Calculated properties

We ran EAM (force field) on FePtNi6 in P4/mmm, No. 123 (+3% uniaxial deformation along [110], cell otherwise fixed) and found that its energy relative to the unstrained cell is 8.591 meV/atom and its uniaxial stress, positive in tension is 7.684 GPa. We ran r2SCAN meta-GGA on Al2PAs in P3m1 and found that its calculated smallest direct gap is 2.389 eV. We ran PBE+U on Li6Ti2VF18 in P-3, No. 147 and found that its volume is 11.1 Å³/atom. When Ga2Al3P3As2 in R3m, No. 160 (+2.25% uniaxial deformation along [0001], cell otherwise fixed) is calculated with PBE+D3(BJ), the calculated smallest direct gap is 1.051 eV. When thortveitite-type indium germanate in C2/m, No. 12 is calculated with PBE+D3, the hole mass (harmonic mean over directions) is 1.257 m_e. We ran r2SCAN+D3(BJ) on In8TeS3Se4 in P3m1 (-1% uniaxial strain along [1-100]) and found that its lattice constant a is 3.978 Å, its lattice constant c is 33.66 Å, its density is 5.215 g/cm³, its mean distance to the nearest neighbour is 2.619 Å, its shortest distance from Se to its first shell of neighbours is 2.633 Å and its longest distance from Se to its first shell of neighbours is 2.640 Å. In the lab, La2O3 (P-3m1) shows a density of 6500 kg/m³. We ran DFT (PBE) on lanthanum oxide in Pbcn, No. 60 and found that its density is 6.195 g/cm³, its mean distance to the nearest neighbour is 2.395 Å, its lattice constant a is 8.963 Å, its lattice constant b is 6.211 Å, its lattice constant c is 6.275 Å and its shortest distance from La to another atom is 2.394 Å. When CdSnS2 in R3m, No. 160 (-1.5% strain applied along the [1-100] axis) is calculated with DFT-LDA, the volume is 25.2 Å³/atom. When Sc2GaAlO6 in P-6m2, No. 187 (-0.75% strain applied along the [1-100] axis) is calculated with B3LYP, the calculated band gap is 5.36 eV. When NaIn in R-3m, No. 166 is calculated with PBE+D3(BJ), the density of states within about 0.2 eV of the Fermi level is 0.442 states/eV per atom and the mean Fermi velocity is 9.288 10⁵ m/s. When Sc2AlN3 in P-3m1 (+3% uniaxial strain along [1-100]) is calculated with HSE06 hybrid DFT, the calculated band gap is 1.41 eV. As measured, ScLaO3 (Pnma) has a band gap of 6.0 eV (onset of optical conductivity). We ran DFT-LDA on ScLaO3 in R32, No. 155 and found that its calculated band gap is 3.66 eV. We ran HSE06 hybrid DFT on PbBaZr2O6 in P4/mmm, No. 123 (-2% strain applied along the [100] axis) and found that its calculated band gap is 4.53 eV. We ran PBE+rVV10L on MoSTe in R3m (+1.5% biaxial strain in the (0001) plane) and found that its energy relative to the unstrained cell is 5.623 meV/atom and its mean in-plane stress, positive in tension is 2.797 GPa. When MgZn2Te3 in P3m1, No. 156 (+0.8% biaxial strain parallel to (11-20)) is calculated with r2SCAN meta-GGA, the lattice constant a is 4.411 Å, the lattice constant c is 21.89 Å, the density is 4.878 g/cm³, the mean distance to the nearest neighbour is 2.680 Å, the shortest distance from Mg to its first shell of neighbours is 2.748 Å and the longest distance from Mg to its first shell of neighbours is 2.820 Å. We ran PW91 on SiSn in Imm2 (+1.2% biaxial strain in the (001) plane) and found that its energy relative to the unstrained cell is 2.396 meV/atom and its mean in-plane stress, positive in tension is 1.119 GPa. We ran PET-MAD-S 1.6 (machine-learned potential) on Al4C2Sn in R3m, No. 160 (remark: without LO-TO splitting) and found that its highest zone-center phonon frequency is 813 cm-1. When Al4GeO8 in C2/m, No. 12 is calculated with rSCAN (remark: doubtful: it includes the strain energy of another functional's geometry), the formation energy is -3.04 eV/atom. When MgSnSeTe in P4/mmm, No. 123 (+1.5% strain applied along the [110] axis) is calculated with DFT (PBE), the lattice constant a is 4.251 Å, the lattice constant c is 6.097 Å, the density is 5.269 g/cm³, the mean distance to the nearest neighbour is 2.979 Å, the shortest distance from Mg to its first shell of neighbours is 2.979 Å and the longest distance from Mg to its first shell of neighbours is 3.048 Å. When TiNiZn2 in P4/mmm, No. 123 is calculated with SevenNet-0 (machine-learned potential) (remark: doubtful: it relaxed to a cell whose proportions differ from the given one's by over 8%), the volume is 13.7 Å³/atom. We ran PW91 on InAuP2 in P-4m2 (on the lattice of InGaP2) and found that its lowest optical phonon at the zone centre (negative if imaginary) is 54.41 cm⁻¹. When AgCu2Sn in R3m, No. 160 (at 2 GPa) is calculated with PET-MAD-S 1.6 (machine-learned potential), the volume is 15.5 Å³/atom. When sodium lanthanum titanate in I-42m, No. 121 (-2.25% uniaxial deformation along [001], cell otherwise fixed) is calculated with DFT (PBE), the energy relative to the unstrained cell is 6.518 meV/atom and the uniaxial stress, positive in tension is -8.255 GPa. When cubic perovskite potassium tin iodide is calculated with PET-MAD-S 1.6 (machine-learned potential), the volume is 47.4 Å³/atom. When LiCuO2 in P3m1 (+1.8% shear strain between [11-20] and [0001]) is calculated with DFT (PBEsol) (remark: doubtful: the cell may not be fully relaxed), the mean distance to the nearest neighbour is 1.926 Å, the shortest distance from Cu to its first shell of neighbours is 1.937 Å and the longest distance from Cu to its first shell of neighbours is 2.056 Å. We ran r2SCAN meta-GGA on yttrium chloride in P6_3/m, No. 176 (at 1 GPa) and found that its mean electron effective mass is 1.14 m_e. When TiVNbCo9 in P4mm, No. 99 is calculated with DFT (PBEsol) (remark: doubtful: it includes the strain energy of another functional's geometry), the formation energy is -0.23 eV/atom. We ran revPBE on Ga5BP6 in Cm, No. 8 (remark: doubtful: it includes the strain energy of another functional's geometry) and found that its formation energy is -0.30 eV/atom. When ZnSiTe3 in R3c, No. 161 is calculated with WC, the shear modulus (Hill average) is 14.42 GPa, the Young's modulus (Hill average) is 40.15 GPa, the elastic constant C11 is 87.60 GPa, the elastic constant C12 is 55.51 GPa, the elastic constant C13 is 44.83 GPa and the elastic constant C33 is 93.19 GPa. When VHfTaS6 in P3m1 (-1% uniaxial strain along [1-100]) is calculated with PBE+D3(BJ), the net magnetic moment is 0.12 μB/atom. We ran r2SCAN+D3(BJ) on Al2NP in P3m1, No. 156 and found that its formation energy is -0.65 eV/atom. We ran DFT (PBEsol) on SrCd2F6 in P-3m1 and found that its volume is 13.9 Å³/atom.